Computed values

Tersoff (force field) gives Ge$_3$Si$_{11}$ in R3m a bulk modulus of 93 GPa.

DFT-LDA predicts that HfN$_6$Ti$_5$ in C2/m (+0.8% biaxial strain in the (010) plane) has a volume of 9.6 Å³ per atom.

GGA-PBE predicts that CoMnTe$_4$Zr$_{12}$ in P$\bar{6}$2m has a density of states within about 0.4 eV of the Fermi level of 0.810 states/eV per atom.

SevenNet-0+D3(BJ) (machine-learned potential) predicts that CdF$_{12}$Pt$_2$Zn in P$\bar{1}$ has a lowest optical phonon at the zone centre (negative if imaginary) of 66.56 cm⁻¹.

EAM (force field) predicts that L10 FeNi in P4/mmm (remark: without LO-TO splitting) has a top optical phonon of 297 cm⁻¹.

AM05 predicts that Ga3Al2N3As2 in R3m has a volume of 15.4 Å³ per atom.

GGA-PBEsol gives Ag$_2$NiSn in Pm a volume of 16.6 Å³ per atom.

MEAM (force field) predicts that Fe$_3$MnNi$_{12}$ in P4/mmm (+1.6% biaxial strain in the (001) plane) has an energy relative to the unstrained cell of 4.634 meV/atom and a mean in-plane stress, positive in tension of 4.027 GPa.

PBE+U predicts that Mn$_3$Nb$_4$O$_{13}$ in Cm has a lattice constant a of 12.88 Å, a lattice constant b of 7.525 Å, a lattice constant c of 7.328 Å and a β of the conventional cell of 120.6 °.

r²SCAN predicts that a sheet of Cd3ZnI8 has an electron affinity of 3.61 eV.

PET-OMat-S (machine-learned potential) predicts that CoNi$_2$Pt in C2/m has a bulk modulus of 179 GPa.

GGA-PBEsol predicts that yttrium platinum antimonide in F$\bar{4}$3m (-1% biaxial strain in the (001) plane) has a mean electron mass of 0.06 electron masses.

GGA-PBEsol gives AgMgZn$_2$ in Fm$\bar{3}$m (at 4 GPa) a density of states within about 0.2 eV of the Fermi level of 0.226 states/eV per atom and a mean Fermi velocity of 12.78 10⁵ m/s.

Experiment gives LiTaO3 (rhombohedral, R3c) a formation enthalpy of -1416 kJ/mol, or -2.935 eV/atom (powder, 298 K, oxide melt solution calorimetry with thermochemical cycle). r²SCAN predicts that lithium metatantalate in Pnma (remark: doubtful: it includes the strain energy of another functional's geometry) has an energy of formation of -2.86 eV per atom.

MACE-MPA-0 (machine-learned potential) predicts that AlAsB$_4$P$_4$ in Imm2 has a lowest optical phonon at the zone centre (negative if imaginary) of 104.3 cm⁻¹.

MACE-MPA-0 (machine-learned potential) gives HfSi$_2$Zr in Pm an energy of formation of -0.89 eV per atom.

PET-MAD-S 1.6 (machine-learned potential) gives BrCsGeI$_2$ in P4/mmm an energy of formation of -1.16 eV per atom.

GGA-PBEsol predicts that Ta2NbP3 in P-3m1 (remark: without LO-TO splitting) has a top optical phonon of 377 cm⁻¹.

Measurements on unstrained PtSi (Pnma) find a volume of 14.95 Å³/atom (diffraction). GGA-PBE gives orthorhombic PtSi in Pnma (-1.2% biaxial strain in the (001) plane) a volume of 15.2 Å³ per atom.

LDA+U gives H4MgCdO4 in C2/m a volume of 8.3 Å³ per atom.

r²SCAN predicts that As$_2$CaPd$_2$ in I4/mmm (+3% biaxial strain in the (001) plane) has a lowest optical phonon at the zone centre (negative if imaginary) of -27.86 cm⁻¹.

GGA-PBE gives CoNi3Si4 in R3 (+2% biaxial strain in the (0001) plane) a lattice constant a of 6.488 Å, a lattice constant c of 7.590 Å, a density of 6.254 g/cm³, a mean distance to the nearest neighbour of 2.368 Å, a shortest distance from Co to its first shell of neighbours of 2.299 Å and a longest distance from Co to its first shell of neighbours of 2.426 Å.

GGA-PBEsol predicts that GaInSb$_2$ in F$\bar{4}$3m has an energy relative to the P-4m2 order of 6.153 meV/atom.

MACE-MPA-0 (machine-learned potential) predicts that Ga$_2$NiPt in P4/mmm (-1.2% biaxial strain in the (001) plane) (remark: doubtful: it relaxed to a cell whose proportions differ from the given one's by over 8%) has an energy relative to the unstrained cell of 1.024 meV/atom and a mean in-plane stress, positive in tension of -0.830 GPa.

GGA-PBEsol predicts that AuLa$_2$Pb$_3$Si$_3$ in Amm2 (at 1 GPa) has a density of 8.652 g/cm³, a mean distance to the nearest neighbour of 2.763 Å and a mean distance from the Pb site to its first shell of neighbours of 3.234 Å.

GGA-PBE gives tetragonal barium titanium oxide in P4mm (-1% biaxial strain in the (001) plane) (remark: doubtful) a lowest optical phonon at the zone centre (negative if imaginary) of 46.67 cm⁻¹.

AM05 gives CN$_3$Nb$_4$ in Pm$\bar{3}$m (remark: doubtful) a density of states within about 0.2 eV of the Fermi level of 0.513 states/eV per atom.

rVV10 gives Hf$_3$S$_8$Zr in P$\bar{3}$m1 (remark: without LO-TO splitting) a top optical phonon of 335 cm⁻¹.

GGA-PBEsol gives AsLi$_2$O$_{12}$SbSr$_6$ in R$\bar{3}$ (+1.6% biaxial strain in the (11-20) plane) a calculated smallest direct gap of 3.301 eV.

In the lab, unstrained NbO4Sb (Pna21) shows a volume of 13.47 Å³/atom (diffraction). r²SCAN predicts that stibiocolumbite (NbO$_4$Sb) (-0.5% biaxial strain in the (001) plane) has a volume of 13.5 Å³ per atom.

r2SCAN+rVV10 gives Ag$_2$Sb in P4/nmm (remark: doubtful: it includes the strain energy of another functional's geometry) an energy of formation of 0.06 eV per atom.

GGA-PBE predicts that CoO$_4$V in Cmmm has a volume of 9.3 Å³ per atom.